{"formula": "BiSrSe2F", "case": "sheet", "xc": "DFT-PBEsol", "conduction-band effective mass [m_e]": 0.11}
{"formula": "rhombohedral BaTiO3", "sg": "R3m", "case": "+1.6% uniaxial strain along [0001], other dimensions held", "xc": "DFT-PBEsol", "remark": "doubtful", "conduction-band effective mass [m_e]": 1.21, "experimental value": "unstrained BaTiO3 (P4mm): electron mass = 6.5 m_e"}
{"formula": "monoclinic ZrHfN2O", "sg": "Cm", "case": "ε_biax = +4.5% in the (010) plane, all other strains zero", "xc": "DFT (LDA)", "remark": "doubtful", "conduction-band effective mass [m_e]": 1.96}
{"formula": "trigonal TiSiC2", "sg": "P3m1", "case": "(0001) in-plane biaxial strain of -0.75%", "xc": "RPBE", "conduction-band effective mass [m_e]": 0.27}
{"formula": "MgCdHgTe3", "sg": "P3m1", "xc": "DFT-PBEsol", "conduction-band effective mass [m_e]": 0.03}
{"formula": "tetragonal CaNa2H2Cl2", "sg": "P4/mmm", "xc": "PBE+D3(BJ)", "conduction-band effective mass [m_e]": 0.62}
{"formula": "rhombohedral GeSi9", "sg": "R3m", "xc": "DFT (LDA)", "conduction-band effective mass [m_e]": 0.26}
{"formula": "tetragonal GeSiO4", "sg": "I-4", "xc": "DFT-PBEsol", "conduction-band effective mass [m_e]": 0.56}
{"formula": "monoclinic MoW3Se6Te2", "sg": "Pm", "case": "(001) in-plane biaxial strain of -2.4%", "xc": "GLLB-SC", "remark": "doubtful", "conduction-band effective mass [m_e]": 0.42}
{"formula": "monoclinic AlCuLa4O8", "sg": "C2/m", "case": "(010) in-plane biaxial strain of -1.2%", "xc": "PBE+U", "remark": "doubtful", "conduction-band effective mass [m_e]": 1.24}
{"formula": "monoclinic ZnCdMg4As4", "sg": "Pm", "case": "(100) in-plane biaxial strain of -1.5%", "xc": "DFT-PBE", "conduction-band effective mass [m_e]": 0.21}
{"formula": "cubic Sr3PCl3", "sg": "Pm-3m", "xc": "DFT-PBEsol", "conduction-band effective mass [m_e]": 0.41}
{"formula": "monoclinic Al3P2As", "sg": "Cm", "xc": "RPBE", "remark": "doubtful", "conduction-band effective mass [m_e]": 0.33}
{"formula": "rhombohedral HfSi2N4", "sg": "R3m", "case": "in the unit cell of GeSi2N4", "xc": "DFT-PBEsol", "conduction-band effective mass [m_e]": 0.44}
{"formula": "GeSi2O6", "sg": "C222", "case": "-0.5% uniaxial strain along [001]", "xc": "DFT-PBE", "conduction-band effective mass [m_e]": 0.55}
{"formula": "tetragonal germanium(IV) oxide", "case": "ε = +2% along [001], all other strain components zero", "xc": "DFT-PBE", "conduction-band effective mass [m_e]": 0.15}
{"formula": "tetragonal LiKCs2Cl4", "sg": "P4mm", "xc": "PW91", "conduction-band effective mass [m_e]": 0.51}
{"formula": "hexagonal HfKAsCl2", "sg": "P-6m2", "xc": "DFT (LDA)", "remark": "doubtful", "conduction-band effective mass [m_e]": 1.49}
{"formula": "monoclinic NiPbCl4", "sg": "C2/m", "xc": "rev-vdW-DF2", "remark": "doubtful", "conduction-band effective mass [m_e]": 1.43}
{"formula": "orthorhombic Sb2SSeI2", "sg": "Pmn21", "case": "+1.2% axial strain in the [010] direction", "xc": "PBE+D4", "conduction-band effective mass [m_e]": 0.32}
{"formula": "hexagonal gallium mononitride", "case": "(0001) in-plane biaxial strain of -1%", "xc": "AM05", "conduction-band effective mass [m_e]": 0.17, "experimental value": "unstrained GaN (wurtzite, P63mc): electron mass = 0.23 m_e (infrared spectroscopy)"}
{"formula": "cubic KCdF3", "sg": "Pm-3m", "xc": "MS2", "conduction-band effective mass [m_e]": 0.45}
{"formula": "monoclinic Cd6SeTe5", "sg": "Cm", "xc": "PBE+D3", "conduction-band effective mass [m_e]": 0.06}
{"formula": "hexagonal AlTlSiO4", "sg": "P63", "xc": "DFT-PBE", "remark": "doubtful", "conduction-band effective mass [m_e]": 0.76}